Calculated properties

Q: What does WC give for BaMo6S8 in R-3 (+1.6% biaxial strain in the (0001) plane, other dimensions held) (remark: doubtful)?
A: The N(E) within ~0.4 eV of EF is 0.487 states/eV per atom.

Task: estimate the DFT (PBEsol) result for ScInGaAlO6 in R3 (+3% biaxial strain in the (0001) plane).
Answer: atomic volume 11 A^3/atom

Q: What does MACE-MPA-0+D3(BJ) (machine-learned potential) give for titanium tin sulfide (TiSnS₄) in P3m1, trigonal (-1% (0001) biaxial strain)?
A: The atomic volume is 20 A^3/atom.

Task: estimate the DFT (PBEsol) result for rubidium lanthanum tin sulfide (RbLaSn₂S₆) in P4/mmm, tetragonal.
Answer: unit-cell parameter a 4.910 Å, c-axis lattice parameter 10.20 Å, volumetric mass density 4.418 g/cm3 and average nearest-neighbor distance ⟨dNN⟩ 2.687 Å

Task: estimate the rev-vdW-DF2 result for Ga2Al2SbAs3 in P-4m2.
Answer: CBM effective mass 0.04 m₀

Q: What does MACE-MPA-0 (machine-learned potential) give for lead zirconium hafnium oxide (Pb₂ZrHfO₆) in P4mm, tetragonal (remark: without LO-TO splitting)?
A: The maximum zone-center phonon frequency (no LO-TO splitting) is 726 cm-1.

Task: estimate the PET-OMAD-S (machine-learned potential) result for Mg₂PbSeTe₂ in Imm2, orthorhombic.
Answer: atomic volume 35 A^3/atom

Experiment gives unstrained BaTiO3 (tetragonal perovskite, P4mm) a = 3.99, c = 4.04 Å. Experiment gives unstrained BaTiO3 (tetragonal, P4mm) a density of 6.02 g/cm³ (calculated from crystal structure).
Task: estimate the DFT (PBEsol) result for tetragonal barium titanate in P4mm, tetragonal (-0.75% (100) biaxial strain).
Answer: c-axis lattice parameter 4.006 Å, volumetric mass density 6.181 g/cm3, average nearest-neighbor distance ⟨dNN⟩ 2.090 Å, distance from oxygen to the closest atom in its first coordination shell 1.861 Å, maximum first-shell bond length around oxygen 1.993 Å and strain component in the direction normal to (100) 0.512 %

Q: What does DFT (r2SCAN) give for GeO₈SiSn₂ in Pmmm, orthorhombic?
A: The CBM effective mass is 0.26 m₀.

Q: What does hybrid DFT (HSE06) give for AgAuO in Cmme?
A: The computed energy gap is 1.7 eV.

Task: estimate the DFT (r2SCAN) result for germanium carbide in F4̄3m, cubic (with the lattice vectors of SiC) (remark: doubtful).
Answer: elastic stiffness constant C11 488.0 GPa

Task: estimate the revTPSS result for NaCl-type yttrium antimonide (remark: without LO-TO splitting).
Answer: maximum zone-center phonon frequency (no LO-TO splitting) 168 cm-1

Q: What does DFT (PBE) give for hafnium molybdenum nitride (HfMoN₂) in P3̄m1, trigonal (+1.5% (0001) biaxial strain) (remark: doubtful)?
A: The N(E) within ~0.2 eV of EF is 0.330 states/eV per atom and the mean magnitude of the group velocity on the Fermi surface is 3.380 10⁵ m/s.

Task: estimate the GFN1-xTB (tight binding) result for indium gallium oxide (InGa₃O₆) in Cm, monoclinic (-2.4% (100) biaxial strain).
Answer: ΔE vs. the undeformed cell 6.055 meV/atom and direction-averaged in-plane stress σip (positive for tension) -3.326 GPa

Task: estimate the DFT (PBEsol) result for RuCo₃Ni intermetallic in R3m, rhombohedral.
Answer: atomic volume 11 A^3/atom

When unstrained TiH2 (I4/mmm) is measured, the volume is 7.25 Å³/atom (diffraction).
Task: estimate the revPBE result for epsilon-titanium hydride (-1% (110) biaxial strain).
Answer: atomic volume 7 A^3/atom